AgCs2F4 (space group Cmce) by LAK => volume per atom 21.3 Å^3/atom; vs experiment: AgCs2F4 (I4/mmm): volume 21.27 Å³/atom (diffraction)
skutterudite cobalt triarsenide (space group Im-3) by revTPSS => volume per atom 17.0 Å^3/atom; vs experiment: volume 17.20 Å³/atom (diffraction)
spinel iron chromium sulfide (space group Fd-3m) by vdW-DF3-opt2 => volume per atom 16.8 Å^3/atom; vs experiment: volume 17.83 Å³/atom (diffraction)
skutterudite iridium triantimonide by HSE06 => volume per atom 24.9 Å^3/atom; vs experiment: volume 24.73 Å³/atom (diffraction)
rock-salt lanthanum phosphide by r2SCAN => volume per atom 28.0 Å^3/atom; vs experiment: volume 27.34 Å³/atom (diffraction)
Bi2Ca (space group Cmcm) by r²SCAN0 => volume per atom 30.9 Å^3/atom; vs experiment: volume 30.82 Å³/atom (diffraction)
Pb2O3 (lead sesquioxide) (space group P21/c) by r2SCAN => volume per atom 15.7 Å^3/atom; vs experiment: volume 15.28 Å³/atom (diffraction)
NdFeO3 (space group Pnma) by revTPSS => volume per atom 11.8 Å^3/atom; vs experiment: volume 11.82 Å³/atom (293 K, diffraction)
Ta2NiS5 (tantalum nickel sulfide) (space group Cmcm) by r²SCAN-L => volume per atom 20.7 Å^3/atom
kagome-staircase nickel orthovanadate by vdW-DF-cx => volume per atom 10.4 Å^3/atom; vs experiment: volume 10.70 Å³/atom (diffraction)
forsterite (magnesium orthosilicate) by PBE => volume per atom 10.7 Å^3/atom; vs experiment: volume 10.37 Å³/atom (295 K, diffraction)
manganese metasilicate clinopyroxene by r²SCAN+U, at 300 K with vibrations => volume per atom 11.7 Å^3/atom; vs experiment: volume 11.39 Å³/atom (diffraction)
tetragonal strontium molybdate by rVV10 => volume per atom 14.9 Å^3/atom; vs experiment: volume 14.55 Å³/atom (diffraction)
CdGe2Na2S6 (space group Cc) by r²SCANh => volume per atom 24.3 Å^3/atom; vs experiment: volume 23.99 Å³/atom (296 K, diffraction)
YAH (yttrium orthoaluminate) by vdW-DF2 => volume per atom 12.5 Å^3/atom; vs experiment: volume 12.34 Å³/atom (diffraction)
NaCl-type thorium monosulfide by PBE => volume per atom 23.4 Å^3/atom; vs experiment: volume 22.80 Å³/atom (diffraction)
B2 IrY by optB86b-vdW => volume per atom 19.8 Å^3/atom; vs experiment: volume 19.65 Å³/atom (diffraction)
CdI6Tl4 (space group P4/mnc) by OFR2 => volume per atom 36.1 Å^3/atom; vs experiment: volume 37.12 Å³/atom (diffraction)
monoclinic MoO2 (space group P21/c) by B3LYP => volume per atom 11.2 Å^3/atom; vs experiment: volume 10.83 Å³/atom (diffraction)
BaSrTi2O6 (BST50) (space group Fm-3m) by LDA => volume per atom 11.8 Å^3/atom
goslarite (ZnSO4·7H2O) by optB86b-vdW => volume per atom 8.8 Å^3/atom
GeP4Rb4Se12 (space group Pca21) by PBE0 => volume per atom 33.2 Å^3/atom; vs experiment: volume 30.18 Å³/atom (293 K, diffraction)
MgCr2O4 (magnesium chromite) (space group Cmcm) by optB86b-vdW => volume per atom 9.3 Å^3/atom; vs experiment: MgCr2O4 (Fd-3m): volume 10.33 Å³/atom (diffraction)
CsCuS6 (space group P-1) by AM05 (remark: it relaxed far from the starting structure) => volume per atom 37.7 Å^3/atom; vs experiment: volume 25.24 Å³/atom (diffraction)